With rev-vdW-DF2, we obtain for Ag4Ga4SSe7 in P3m1 (at 2 GPa) a V/N of 23.6 Å^3/atom. With rVV10, we obtain for GeTe in Pnma, no. 62 a V/N of 29.1 Å^3/atom. In the lab, GeTe (Fm-3m) shows a volume of 27.27 Å³/atom (diffraction). Calculations on Zr2MoCN2 in P3m1, trigonal with PET-MAD-S 1.6 (machine-learned potential) yield a lowest zone-center optical phonon frequency (negative if imaginary) of 104.5 cm⁻¹. Calculations on HfTa in Cmmm, no. 65 with DFT-PBE yield an average DOS within approximately ±0.2 eV of the Fermi level of 1.685 states/eV per atom and an avg. Fermi velocity v$_F$ of 4.037 10⁵ m/s. With PET-OMAD-S (machine-learned potential), we obtain for LaRu3SiSb in P-6m2 (-0.8% uniaxial strain along [1-100]) a V/N of 18.0 Å^3/atom. With DFT (LDA), we obtain for Be$_4$Se$_3$S in P-43m, no. 215 (-3% (111) biaxial strain) a strain energy of 20.65 meV atom⁻¹ and an average in-plane stress (tensile positive) of -7.415 GPa. Calculations on Zr$_3$Cu$_4$Ge$_2$ in P-62m, no. 189 (+1% strain applied along the [1-100] axis) with DFT-PBEsol yield an average lateral strain of -0.301 %. With rev-vdW-DF2, we obtain for Bi$_3$SbTe$_6$ in R3m, no. 160 a calculated bandgap of 0.19 eV. Calculations on Ge$_4$S$_7$Se in R3m, no. 160 with DFT-PBE yield a formation energy per atom of -0.17 eV/atom. Calculations on La$_2$YTi$_3$O$_9$ in P-3m1, no. 164 (pressure: 8 GPa) with PET-OMat-S (machine-learned potential) yield a V/N of 11.7 Å^3/atom. With PBE+D3(BJ), we obtain for antifluorite Mg$_2$Sn a lowest zone-center optical phonon frequency (negative if imaginary) of 198.3 cm⁻¹. Calculations on AlB$_2$N$_3$ in Cm, no. 8 with vdW-DF-cx yield a calculated minimum vertical band gap of 2.219 eV. Calculations on RbAgF3 in Pm-3m (-0.5% uniaxial strain along [111]) with SevenNet-0 (machine-learned potential) yield a strain energy of 0.035 meV atom⁻¹ and a uniaxial normal stress (compression negative) of -0.126 GPa. Calculations on fluorite CdF$_2$ (pressure: 1.5 GPa) with GLLB-SC yield a calculated bandgap of 6.24 eV. When CdF2 (Fm-3m) at ambient pressure is measured, the band gap is 8.0 eV (approximate). Calculations on MgCdZn$_2$O$_4$ in P3m1, no. 156 (30% unlike-species pairs, P3m1 ordering) with DFT-PBEsol yield an effective mass of electrons of 0.14 m0. Calculations on WMo$_3$Si$_8$ in C2/m, no. 12 (+1.6% (001) biaxial strain) with DFT (LDA) yield an average DOS within approximately ±0.4 eV of the Fermi level of 0.140 states/eV per atom. With SevenNet-l3i5 (machine-learned potential), we obtain for Ba$_3$Si$_2$ in P4$_3$2$_1$2, no. 96 (remark: without LO-TO splitting) a highest optical phonon frequency at Γ of 301 cm⁻¹. Calculations on GeSiO$_4$ in Cmmm, no. 65 (lattice parameters set to HfSiO$_4$ values) with HSE06@PBE yield a calculated minimum vertical band gap of 3.058 eV. With DFT-r2SCAN, we obtain for TiNbCuAl$_5$ in P4/mmm, no. 123 (-2% (001) biaxial strain) a unit-cell edge length a of 3.722 Å, a cell parameter along the c axis of 8.657 Å, a D$_{calc}$ of 4.698 g cm⁻³, a mean NN distance of 2.632 Å, a minimum first-shell distance around Nb of 2.632 Å and a maximum distance from Nb to its first-shell neighbors of 2.894 Å. With SevenNet-0 (machine-learned potential), we obtain for RuVO$_3$ in R3c, no. 161 (remark: not the ground state; doubtful: it relaxed to a cell whose proportions differ from the given one's by over 8%) a Voigt–Reuss–Hill shear modulus of 40.14 GPa, a Hill-averaged Young's modulus of 112.8 GPa, an elastic stiffness c11 of 239.0 GPa, an elastic stiffness c12 of 168.8 GPa, an elastic stiffness c13 of 181.8 GPa and an elastic stiffness c33 of 250.4 GPa. With DFT (LDA), we obtain for BiSbSe$_3$ in R3m, no. 160 a formation energy per atom of -0.28 eV/atom. With DFT-r2SCAN, we obtain for In$_2$GaSb$_3$ in P3m1, no. 156 (+4.5% (10-10) biaxial strain) an average DOS within approximately ±0.2 eV of the Fermi level of 0.030 states/eV per atom. Calculations on In$_4$P$_2$NSb in R3m, no. 160 with DFT-PBEsol yield a V/N of 24.7 Å^3/atom. With PBE+D3(BJ), we obtain for ZrReS2Te2 in P-6m2 a formation energy per atom of -0.45 eV/atom. Calculations on 2H-YCuO$_2$ in P6$_3$/mmc, no. 194 (pressure: 12 GPa) with DFT (LDA) yield an effective mass of electrons of 0.69 m0. With DFT-PBE, we obtain for PdAuSn$_2$ in P-3m1, no. 164 (ε = +1.5% along [0001], all other strain components zero) an average DOS within approximately ±0.2 eV of the Fermi level of 0.384 states/eV per atom, an avg. Fermi velocity v$_F$ of 8.783 10⁵ m/s, a strain energy of 2.230 meV atom⁻¹ and a uniaxial normal stress (compression negative) of 1.886 GPa. With DFT-r2SCAN, we obtain for ThSi in P6$_3$/mmc, no. 194 (+1.5% strain applied along the [0001] axis) a lowest zone-center optical phonon frequency (negative if imaginary) of 66.80 cm⁻¹. With PBE+D3(BJ), we obtain for Sb$_6$S$_2$Se$_3$Te$_4$ in Cm, no. 8 a V/N of 27.9 Å^3/atom. Calculations on LuPtSn in P-62m, no. 189 (+1% (0001) biaxial strain) with DFT-r2SCAN yield an average DOS within approximately ±0.2 eV of the Fermi level of 0.320 states/eV per atom, a strain energy of 2.187 meV atom⁻¹ and an average in-plane stress (tensile positive) of 1.608 GPa. Calculations on ZrTiSi$_2$ in P2$_1$/m, no. 11 with SCAN (remark: doubtful: it includes the strain energy of another functional's geometry) yield a formation energy per atom of -0.83 eV/atom. With DFT-PBE, we obtain for MnAu$_2$ in I4/mmm, no. 139 a V/N of 16.9 Å^3/atom. With vdW-DF2, we obtain for RuCoSi$_4$ in P4/mmm, no. 123 a calculated bandgap of 0.00 eV.